[PBEsol] rhombohedral ZnSiN₂ (space group #160) (remark: doubtful): low-frequency dielectric constant = 10.8
[optPBE-vdW] PbB2SnO6 (space group R-3), +3% uniaxial strain along [0001]: volume = 12.7 A^3/atom
[HSE06] In2Al2PSbAs2 (space group Pm): maximum phonon frequency at Γ (simulation cell) = 387.6 1/cm, mixing energy relative to In₂Al₂PAs₃ and In₂Al₂PSb₃ in the Pmm2 structure = 18.11 meV/atom
[HSE06] tetragonal NaBaAs (space group #129): theoretical electronic band gap = 1.10 eV
[BEEF-vdW] Sc2SnN3 (space group Immm): volume = 12.6 A^3/atom
[r2SCAN] orthorhombic Cu₂SiS₃ (space group #36), +1.5% (010) biaxial strain: longest Cu bond length in the first coordination shell = 2.327 Å, strain along the (010) plane normal = -1.167 %
[PBEsol] monoclinic Ag₂PbGeS₂Se₂ (space group #5): orientationally averaged effective hole mass (harmonic average) = 0.576 m_0, arithmetic mean of the Voigt and Reuss shear moduli = 12.82 GPa, Hill Young's modulus EH = 34.80 GPa, Hill-averaged Poisson ratio = 0.358, longitudinal sound speed in the polycrystalline material = 3.014 km s⁻¹
[optB88-vdW] Ti2Nb2SeS (space group Imma): mean density of states in a window of roughly ±0.4 eV centred on EF = 0.686 states/eV per atom
[PET-MAD-S 1.6 (machine-learned potential)] orthorhombic La₂AlTe (space group #63) (remark: without LO-TO splitting): highest Γ-point phonon frequency = 221 1/cm
[AM05] tetragonal LaCuN (space group #129): theoretical electronic band gap = 0.00 eV
[PBEsol] monoclinic La₂YLuPSbBi₂ (space group #6): enthalpy of formation = -1.10 eV per atom
[HSE06] tetragonal CoNiAg (space group #107) (remark: doubtful: the cell isn't fully relaxed): theoretical electronic band gap = 0.00 eV
[HSE06] rhombohedral BaSnF₆ (space group #166): crystallographic density Dx = 4.975 g cm⁻³, avg. NN distance rNN = 2.079 Å, cell length a = 7.558 Å, lattice parameter c = 7.489 Å, avg. NN distance at the Sn site (6 neighbors) = 1.974 Å
[PBEsol] BaCuO2 (space group Cmcm): magnetic moment per atom = 0.24 Bohr magnetons per atom
[LDA] cubic Cu₃AgBr₄ (space group #215): mixing energy relative to CuBr and AgBr in the F-43m structure = 8.548 meV/atom
[HSE06] orthorhombic LiMgTlO₃ (space group #44): theoretical electronic band gap = 2.02 eV
[HSE06] orthorhombic Cs₂Cu₂Cl₂IBr (space group #38), +3% [001] uniaxial strain: theoretical electronic band gap = 3.26 eV
[HISS] tetragonal YNiHgGe₂ (space group #119), lattice fixed to that of YNiHgSi₂: theoretical electronic band gap = 0.00 eV
[PET-OMat-S (machine-learned potential)] open-framework Si (Si24): mean κ_lat (T = 300 K) = 56.82 W/m·K, isotopically pure lattice thermal conductivity κ_pure at room temperature, averaged over x, y and z = 58.97 W/m·K [observed: Si (diamond, Fd-3m): thermal conductivity 148 W/(m K)]
[PBEsol] tetragonal In₂Al₂SbAs₃ (space group #115) (remark: doubtful: the gap is so narrow that the bands may be inverted): orientationally averaged effective hole mass (harmonic average) = 0.075 m_0
[SevenNet-l3i5 (machine-learned potential)] tetragonal Ag₂ZnSiO₄ (space group #82): volume = 13.5 A^3/atom [observed: Ag2ZnSiO4 (Pc): volume 12.98 Å³/atom (diffraction)]
[GFN1-xTB (tight binding)] orthorhombic In₄As₃Bi (space group #38): volume = 31.4 A^3/atom
[PET-OMat-S (machine-learned potential)] orthorhombic LaAgAu₃ (space group #44): ΘD (elastic) = 128.2 K
[PBEsol] tetragonal InAl₂NAs₂ (space group #119), +2% (001) biaxial strain: volume = 19.2 A^3/atom